Simulation summary

Formula; Symmetry; Method; Remark; Magnetization M [μ_B/atom]; measured
Mg6ZrO8; Fm-3m; HSE06; -; 0.00; -
PdSbAs; P2₁3; r2SCAN+rVV10; -; 0.00; -
Rh13Pt3; Amm2; r²SCAN; -; 0.00; -
Zr2AlGe; Amm2; r²SCAN; -; 0.00; -
BiGaO₄; Cmmm; HSE06; -; 0.00; -
PbBeGeO₄; P6₃; r²SCAN; -; 0.00; -
Cu₇Ag; P4/mmm; r²SCAN; -; 0.00; -
Y₃Se₄; Cmmm; r²SCAN; -; 0.00; -
CrTa₃S₆; P6₃22; r2SCAN+rVV10; -; 0.30; saturation moment per atom = 0.282 μB (single crystal, 2 K, M(H) magnetometry)
Ca₆MoO₈; Fm3̄m; r²SCAN; -; 0.00; -
Sc₂GeAs; P4/mmm; r²SCAN; -; 0.00; -
BaInSn; P6₃/mmc; r²SCAN; -; 0.00; -
NaTi₂N₃; P3̄m1; r²SCAN; -; 0.00; -
Sr₄LaTe₅; I4/m; r2SCAN+rVV10; -; 0.00; -
Zn3Al2SeS5; Cm; HSE06; -; 0.00; -
ordered Cs₀.₇₅K₀.₂₅S; Pmm2; r2SCAN+rVV10; -; 0.00; -
ScZr2In; I4/mmm; r2SCAN+rVV10; -; 0.00; -
β-V₂N; -; r²SCAN; -; 0.00; -
AgCdSeF; Pmma; r²SCAN; -; 0.00; -
Sm8Sb3O8; C2/m; r²SCAN; 4f moments left out; 0.00; -
Zr₄ON₃; Cmmm; r²SCAN; -; 0.00; -
cubic perovskite NaMoO₃; -; r²SCAN; the magnetic order is undecided; 0.03; -
Mn₅Co₆Si; Immm; r²SCAN; -; 1.75; -
RbGdW2O8; C2/c; r2SCAN+U; the magnetic order is undecided; 0.00; -
Bi2Te4O11; C2/c; r2SCANh; -; 0.00; -
Zr₆RhBi₂; P6̄2m; r²SCAN; -; 0.00; -
monoclinic MnSb₂S₄; -; r2SCAN+rVV10; -; 0.00; -
Mn5Ir; Cmmm; r²SCAN; the magnetic order is undecided; 0.50; -
K₃AuTe; Pnma; r²SCAN; -; 0.00; -
Ba₇In₃O₂; Cmmm; r2SCAN+rVV10; the magnetic order is undecided; 0.05; -
Mg2BiN; R-3m; r2SCANh; -; 0.00; -
YCo₂B₂; I4/mmm; r²SCAN; -; 0.00; -